formula & space group & case & theory & remark & result & experiment \\
\hline
MnAl (manganese aluminum) & Pm3̄m & - & DFT (PBE) & without LO-TO splitting & highest phonon wavenumber at q = 0 (without LO–TO splitting) 335 cm-1 & - \\
Si4Ge3C & P-43m & - & DFT (PBEsol) & - & volume 18 Å³ per atom & - \\
AlGa₂Sb₃ & Cm & - & DFT (PBE) & - & formation energy from the elements -0.2 eV atom⁻¹ & - \\
B20 iron monosilicide & - & - & TPSS & - & volume 11 Å³ per atom & - \\
Ba₂O₆PbTi & Fm3̄m & -1.2% biaxial strain in the (001) plane & PET-OMat-S (machine-learned potential) & - & volume 14 Å³ per atom & - \\
MoS₆W₂ & P3m1 & -3% biaxial strain in the (0001) plane & GFN1-xTB (tight binding) & doubtful: it relaxed to a cell whose proportions differ from the given one's by over 8% & energy relative to the unstrained structure 22.76 meV per atom; average in-plane stress (tensile positive) -7.522 GPa & - \\
O₄RuTi & Pmn2₁ & -1.5% uniaxial strain along [001] & MACE-MPA-0 (machine-learned potential) & - & energy relative to the unstrained structure 0.813 meV per atom; stress along the uniaxial loading direction (positive for tension) -1.488 GPa & - \\
hcp copper & - & +1.6% biaxial strain in the (0001) plane, other dimensions held & GFN1-xTB (tight binding) & - & lowest zone-centre optic mode frequency (negative when imaginary) 63.74 cm-1 & - \\
B2 cesium chloride & - & - & DFT (PBE) & - & static relative permittivity 10 & static permittivity 7.2 \\
GePb₁₄Sn & Amm2 & - & DFT (PBE) & - & formation energy from the elements 0.2 eV atom⁻¹ & - \\
face-centered cubic silver & - & - & GFN1-xTB (tight binding) & - & bulk modulus B_0 113 GPa & bulk modulus 102 GPa \\
Cs2AgSbCl6 double perovskite & Fm-3m & - & DFT (PBEsol) & - & static relative permittivity 13 & - \\
InN₄Sc₂Y & I4̄m2 & +1.5% biaxial strain in the (001) plane & DFT (PBEsol) & - & volume 13 Å³ per atom & - \\
BCo₁₀Ge₆ & P3̄1m & - & DFT (PBE) & - & lattice parameter along the a axis 6.788 Å; c 4.964 Å & - \\
MoS₈Sn₃ & R3̄m & - & HSEsol & not the ground state & net magnetization 0.2 μB/atom & - \\
OPb₃Si & Pm3̄m & - & DFT (PBE) & - & calculated VBM–CBM gap 0.0 eV & - \\